Simulation summary

tetragonal yttrium orthoniobate (I4_1/a) | SevenNet-l3i5 (machine-learned potential) | volume 12.9 Å³ per atom [expt.: YNbO4 (C2/c): volume 12.22 Å³/atom (diffraction)]
cadmium silicon diphosphide (CdSiP2) (I-42d), Ga_Cd, Ga doping level: 25% | LDA | calculated widest gap near the Fermi level 0.584 eV | calculated gap between filled and empty levels 0.000 eV [expt.: CdSiP2 (chalcopyrite, I-42d): band gap 2.21 eV (300 K, pseudodirect, undoped)]
β-niobium hemicarbide, Zr_Nb, 1-in-18 replacement | HSE06 | density of states within about 0.4 eV of the Fermi level 0.378 states/eV per atom
copper(II) tetracyanidoborate (CuB2C8N8) (C2/m), two-dimensional crystal, N = 2 layers | HSE06+D3 | cleavage energy 0.37 J/m²
La10Sn3Sb3 (P-62m), V_Sn×, 32 atoms per supercell | WC | density of states within about 0.4 eV of the Fermi level 1.158 states/eV per atom
Ta3WRu2, (101)-oriented film, ~9 Å thick ({310} of the parent cubic lattice), outermost Ru replaced by Co | HSE03 | calculated band gap 0.00 eV
Pt2Cu(001) surface (Cmcm), film thickness 7.7 Å | r2SCAN+SOC | density of states within about 0.2 eV of the Fermi level 0.964 states/eV per atom
SrAuP(11-20) surface (P-6m2), film thickness 10.6 Å | MS1 | calculated band gap 0.00 eV
Co6BGe2 (P-62m), Zn_Ge, 1-in-6 replacement | PBEsol | density of states within about 0.4 eV of the Fermi level 1.173 states/eV per atom | spin polarisation near the Fermi level -49.05 % | net spin moment of the cell 15.91 μB | largest spin moment on one atom 1.107 μB
C14 Laves phase TiCr2(10-10) surface, film thickness 12.5 Å | LDA | density of states within about 0.2 eV of the Fermi level 1.074 states/eV per atom
ZrTiSe2Te2 (Pm), two-dimensional crystal, 1 ML | HISS | work function 5.04 eV
HfZr3Ir4Sb4 (P-42m) | HSE12s+SOC | density of states within about 0.4 eV of the Fermi level 0.126 states/eV per atom | energy of mixing from HfIrSb and ZrIrSb in the P-42m structure -14.73 meV/atom
RhBiS (P2_13) | PBEsol | onset of strong absorption (10 per μm) 0.972 eV | reflectance at 589 nm 51.38 % | refractive index at 589 nm 3.771 | extinction coefficient at 589 nm 2.875 | refractive index at 193 nm 1.594 | extinction coefficient at 193 nm 1.759
KGaPo2 (I4/mcm), (101) surface, 11.0 Å film | r2SCAN | calculated smallest direct gap 1.403 eV
corundum-type gallium sesquioxide, Hf_Ga, Hf doping level: 25% | LDA (remark: doubtful) | net spin moment of the cell 0.129 μB | largest spin moment on one atom 0.039 μB
Bi2Se2Te(100) surface (Immm), film thickness 12.7 Å | r2SCAN | electron affinity 4.24 eV
Fe2CoSi (I4/mmm) | r2SCAN | calculated band gap 0.00 eV
TiSnSSe3 (Pm), two-dimensional crystal, N = 2 layers | r2SCAN | density of states within about 0.2 eV of the Fermi level 0.188 states/eV per atom
YNi4Ga2Al(10-10) surface (R-3m), film thickness 3.5 Å | HISS | work function 3.50 eV
CdZnTe2 (Cm), Hg substituting for Cd (site 3 of 4), 12.5% Hg | HSE06 | calculated widest gap near the Fermi level 1.614 eV | calculated gap between filled and empty levels 1.614 eV
Ru2Co2NiAl5 (R-3m) | PBEsol | bulk modulus 200 GPa
Ra2YMoO6 (Fm-3m) | PBEsol | density of states within about 0.4 eV of the Fermi level 0.373 states/eV per atom
MgPtPd4 (Cmmm) | MACE-MPA-0 (machine-learned potential) | bulk modulus 137 GPa
MnFeCu2Te4 (P-42m) | PBEsol+SOC (remark: not the ground state) | density of states within about 0.4 eV of the Fermi level 0.732 states/eV per atom | largest spin moment on one atom 3.092 μB | largest orbital moment on one atom, in size 0.194 μB